{"compound": "wurtzite-derived zinc silicon nitride", "method": "PBEsol", "remark": "without LO-TO splitting", "highest Γ-point phonon frequency [1/cm]": 921}
{"compound": "AuCoNSr2", "space_group": "P4/mmm", "method": "HSE06", "elastic stiffness c33 [GPa]": 281.4, "elastic stiffness c44 [GPa]": 26.05, "Poisson's ratio (Hill)": 0.269, "longitudinal sound velocity vl (polycrystalline) [km s⁻¹]": 4.201, "aggregate shear-wave velocity VS [km s⁻¹]": 2.360, "elastic Debye temperature θD [K]": 285.3}
{"compound": "CdSeTe3Zn3", "space_group": "Amm2", "method": "HSE06", "calculated minimum direct band gap [eV]": 1.772, "directionally averaged hole effective mass (harmonic mean) [m_0]": 0.241}
{"compound": "Al4Cd3Mg4Zn", "space_group": "P-43m", "method": "r²SCAN", "D_calc [g cm⁻³]": 3.901, "mean nearest-neighbour distance [Å]": 2.689, "a-axis length [Å]": 6.372, "average distance from the Al site to its 10 nearest neighbors [Å]": 3.016}
{"compound": "Al4CuRu", "space_group": "P4/mcc", "method": "PET-MAD-S 1.6 (machine-learned potential)", "remark": "doubtful", "Voigt–Reuss–Hill shear modulus [GPa]": 62.86, "Hill-averaged Young's modulus [GPa]": 159.5, "elastic stiffness c11 [GPa]": 181.8, "elastic stiffness c12 [GPa]": 85.25, "elastic stiffness c13 [GPa]": 60.48, "elastic stiffness c33 [GPa]": 263.4}
{"compound": "3R-MoS2", "space_group": "R3m", "method": "LDA", "atomic volume [Å^3/atom]": 16.9, "experimental value": "volume 17.68 Å³/atom (diffraction)"}
{"compound": "Heusler Fe2SnTi", "system": "+1.8% shear strain between [001] and [110]", "method": "HSE06", "calculated band gap [eV]": 1.53}
{"compound": "BrIPdTe", "space_group": "P21/m", "method": "LDA", "remark": "doubtful: it includes the strain energy of another functional's geometry", "enthalpy of mixing ΔH_mix from the P21/m end members PdTeI2 and PdTeBr2 [meV/atom]": 11.91}
{"compound": "aluminum antimonide", "space_group": "P42/mnm", "system": "-1% uniaxial strain along [110]", "method": "SCAN+rVV10", "strain energy Es [meV/atom]": 0.518, "uniaxial stress (tension positive) [GPa]": -0.524}
{"compound": "Co2Al3Si", "space_group": "Pn-3m", "method": "r²SCAN", "ΔEf [eV/atom]": -0.28}
{"compound": "ZrAgNi4", "space_group": "F-43m", "method": "vdW-DF-C09", "atomic volume [Å^3/atom]": 12.9}
{"compound": "HgMgS2", "space_group": "I-42d", "method": "r²SCAN", "atomic volume [Å^3/atom]": 24.2}